Simulation summary

TiSnS4 (space group P-3m1) (+1.6% biaxial strain in the (0001) plane) was studied in GW (G0W0 from PBE), where its calculated smallest direct gap equals 1.437 eV.
Within PET-MAD-S 1.6 (machine-learned potential), TaNb3P4 (space group Pmm2) is found to have a lowest optical phonon at the zone centre (negative if imaginary) of 77.65 cm⁻¹.
Within PBEsol+D3, CaMg2Bi2 (space group P-3m1) is found to have a calculated band gap of 0.52 eV.
Within LDA, WReS4 (space group P-6m2) (at 1.5 GPa) is found to have a calculated band gap of 0.00 eV.
Within LDA, L12 Pd$_{3}$Fe (space group Pm$\bar{3}$m) is found to have a net moment of 1.03 μB/atom. In experiments on it, the saturation moment per atom is 1.1 μB (Cu3Au type, atomically ordered, low temperature).
rhombohedral SrFe$_{2}$TiO$_{6}$ (space group R32) was studied in PBEsol, where its net moment equals 0.60 μB/atom.
Within PBE, rhombohedral KRbCd$_{2}$O$_{3}$ (space group R$\bar{3}$m) (at a pressure of 3 GPa) is found to have a volume of 24.0 Å³/atom.
orthorhombic TaZr$_{2}$MoB$_{8}$ (space group Pmmm) was studied in PET-OMat-S (machine-learned potential), where its bulk modulus equals 257 GPa.
orthorhombic ZrTaCo$_{6}$Al$_{4}$ (space group Pmm2) was studied in rev-vdW-DF2, where its calculated band gap equals 0.00 eV.
Within PBE, Zn3As2 (space group P42/nmc) (remark: without LO-TO splitting) is found to have a top optical phonon of 244 cm-1. As measured, Zn3As2 (P42/nmc) has a highest zone-centre phonon of 252.1 cm⁻¹ (film, Raman).
Within SevenNet-0 (machine-learned potential), tetragonal ordered Sr$_{0.5}$Ca$_{0.5}$ZrO$_{3}$ (space group P4/mmm) (remark: without LO-TO splitting) is found to have a top optical phonon of 793 cm-1.
Within PBEsol, MnSe (space group P63/mmc) (remark: not the ground state) is found to have a density of states within about 0.2 eV of the Fermi level of 0.738 states/eV per atom, a mean Fermi velocity of 3.456 10⁵ m/s and a largest spin moment on one atom of 3.636 μB.
rhombohedral KBe$_{2}$BO$_{3}$F$_{2}$ (space group R32) (uniaxial strain ∥ [11$\bar{2}$0]: +1.6%, transverse dimensions constant) was studied in PBEsol (remark: doubtful), where its hole mass (harmonic mean over directions) equals 2.639 m_e.
orthorhombic K$_{2}$NaGaAs$_{2}$ (space group Ibam) (under biaxial strain of -3% in the (001) plane) was studied in PBE0@PBE, where its calculated smallest direct gap equals 2.452 eV.
rhombohedral TaNb$_{2}$MoC$_{3}$ (space group R3m) was studied in PBE, where its volume equals 12.2 Å³/atom.
monoclinic yttrium oxyorthogermanate (space group C2/c) (under biaxial strain of -1.6% in the (001) plane) was studied in PET-OMAD-S (machine-learned potential), where its energy relative to the unstrained cell equals 4.627 meV/atom and its mean in-plane stress, positive in tension equals -3.384 GPa.
Within r2SCAN, Pb2SnHgTe4 (space group I4/mmm) (remark: doubtful: it includes the strain energy of another functional's geometry) is found to have an energy relative to the P4mm order of 1.619 meV/atom.
Lu2YN3 (space group Immm) was studied in PBE (remark: doubtful), where its energy of formation equals -1.73 eV/atom.
rhombohedral strontium orthovanadate (space group R$\bar{3}$m) (+2.4% [0001] uniaxial strain) was studied in PBEsol, where its volume equals 14.0 Å³/atom. Measurements on unstrained Sr3V2O8 (R-3m) find a volume of 14.10 Å³/atom (diffraction).
Ge4N4OS (space group Cm) (-1% biaxial strain in the (001) plane) was studied in MACE-MPA-0 (machine-learned potential), where its energy relative to the unstrained cell equals 1.734 meV/atom and its mean in-plane stress, positive in tension equals -1.923 GPa.
Within PBEsol, cubic lithium niobate is found to have a volume of 12.1 Å³/atom. As measured, LiNbO3 (R3c) has a volume of 10.55 Å³/atom (diffraction).
Within MACE-MPA-0 (machine-learned potential), hexagonal CdIn$_{2}$GeO$_{6}$ (space group P$\bar{6}$m2) (remark: without LO-TO splitting) is found to have a top optical phonon of 724 cm-1.
Within GFN1-xTB (tight binding), rhombohedral ordered Si$_{2.5}$Ge$_{0.5}$C$_{2}$ (space group R3m) (at a pressure of 4 GPa) is found to have a density of states within about 0.2 eV of the Fermi level of 0.166 states/eV per atom.
hexagonal SrAgBi (space group P6$_{3}$/mmc) was studied in PBE, where its energy of formation equals -0.62 eV/atom.